{"formula": "WS2 (tungsten disulfide)", "case": "nanosheet", "xc": "LDA", "calculated width of the largest electronic gap close to E_F [eV]": 1.996, "calculated energy gap between occupied and unoccupied states [eV]": 1.996}
{"formula": "orthorhombic CaPbTi2O6", "sg": "Pmm2", "xc": "r²SCAN", "remark": "doubtful", "directionally averaged hole effective mass (harmonic mean) [mₑ]": 1.401}
{"formula": "monoclinic GeSiO4 (1 0 0) surface", "sg": "P21", "case": "4.3 Å film", "xc": "MS2", "remark": "doubtful: it includes the strain energy of another functional's geometry", "surface energy σ [J/m2]": 0.5}
{"formula": "molybdite (molybdenum trioxide)", "xc": "vdW-DF2", "directionally averaged hole effective mass (harmonic mean) [mₑ]": 1.728}
{"formula": "rhombohedral Sn3Si5", "sg": "R3m", "case": "neutral missing silicon atom (VSi) (site 3 of 5), 32-atom cell", "xc": "PBE", "electronic density of states near the Fermi level (within about 0.4 eV) [states/eV per atom]": 0.089}
{"formula": "trigonal MnNbAs2 (10-10) surface", "sg": "P-3m1", "case": "6.2 Å film", "xc": "PBE", "calculated band gap E_g [eV]": 0.0}
{"formula": "rhombohedral Ga5P4As", "sg": "R3m", "xc": "PBE", "volume per atom [A^3/atom]": 21}
{"formula": "orthorhombic tin selenide", "sg": "Pnma", "xc": "PBE", "calculated band gap E_g [eV]": 0.6, "lab value": "band gap 0.94 eV (orthorhombic Pnma layered, powder, 300 K, diffuse reflectance)"}